Crystal	Space group	Case	Functional	Calculated VBM–CBM gap [eV]	measured
MgSnAs₂	No. 156	-	DFT-HSE06	0.00	-
aluminum nitride	-	+3% axial strain along [112̄0] at fixed cross-section	DFT-PBEsol	3.77	unstrained AlN (wurtzite, P63mc): band gap = 6.2 eV (300 K, direct)
phosphorus pentasulfide	No. 43	-	HSE06@PBE	2.47	-
ZrSiO4	Cmmm	on the lattice of GeSiO4	DFT (LDA)	1.31	unstrained ZrSiO4 (I41/amd): band gap = 7.1 eV (estimate from synchrotron-excited luminescence spectra)
HgCdSeTe	No. 25	-	r²SCANh	0.58	-
PbNb2O6	R3	-	DFT-PBEsol	2.71	-
Zr₂Ni₂ZnGe	No. 38	+2% axial strain along [010] at fixed cross-section	DFT-PBEsol	0.00	-
Cu3In3Sn2	P4mm	-	DFT-r2SCAN	0.00	-